At the PBEsol level, Ge3Si3N8 in C2 (-3% biaxial strain in the (100) plane) shows a lattice constant a of 9.392 Å, a lattice constant b of 6.439 Å, a lattice constant c of 6.379 Å, a density of 4.839 g/cm³, a mean distance to the nearest neighbour of 1.750 Å and a shortest distance from Si to its first shell of neighbours of 1.719 Å.

According to PBEsol, Hg2BeSTe2 in Imm2 (remark: doubtful) has a shear modulus (Hill average) of 15.07 GPa, a Young's modulus (Hill average) of 41.29 GPa, a Poisson's ratio (Hill average) of 0.370, a longitudinal speed of sound in a polycrystal of 3.187 km/s, a transverse speed of sound in a polycrystal of 1.447 km/s and an elastic Debye temperature of 162.2 K.

According to MACE-MPA-0 (machine-learned potential), HfCo2 in Fd-3m has a volume of 13.6 Å³/atom. Experimentally, it has a volume of 13.68 Å³/atom (diffraction).

According to RPBE, Ti₃Hg in No. 221 has a density of states within about 0.2 eV of the Fermi level of 1.345 states/eV per atom and a mean Fermi velocity of 2.016 10⁵ m/s.

At the RPBE level, a 2D sheet of AsSbSTe₂ (strained +1.6% along both in-plane axes) shows a calculated band gap of 0.78 eV.

According to PBE, ZrV₃C₄ in No. 166 (using the ZrNb₃C₄ cell parameters) has a mean distance to the nearest neighbour of 2.249 Å and a mean distance from the V site to its 6 nearest neighbours of 2.230 Å.

According to EAM (force field), TiPd austenite has a volume of 16.8 Å³/atom. When TiPd (Pm-3m) is measured, the volume is 16.08 Å³/atom (diffraction).

At the PBE level, ZnSiAsSb in No. 160 (-1% (0001) biaxial strain) shows a density of states within about 0.2 eV of the Fermi level of 0.353 states/eV per atom, a mean Fermi velocity of 4.396 10⁵ m/s, an energy relative to the unstrained cell of 1.983 meV/atom and a mean in-plane stress, positive in tension of -1.085 GPa.

According to r²SCAN, V4Co4SnSi3 in P-43m has a calculated smallest direct gap of 1.097 eV.

According to PBE, a 2D sheet of Bi₄Sb₂Se₉ has an ionization energy of 5.86 eV.

According to r²SCAN, ordered Si₀.₅Ge₀.₅ in No. 51 (remark: without LO-TO splitting) has a top optical phonon of 487 cm-1. In the lab, Si0.5Ge0.5 (diamond-type random alloy, Fd-3m) shows a highest zone-centre phonon of 490 cm⁻¹ (film, 300 K, Raman scattering).

At the PET-OMat-S (machine-learned potential) level, Cr₂GaAs in No. 4 (remark: without LO-TO splitting) shows a top optical phonon of 294 cm-1.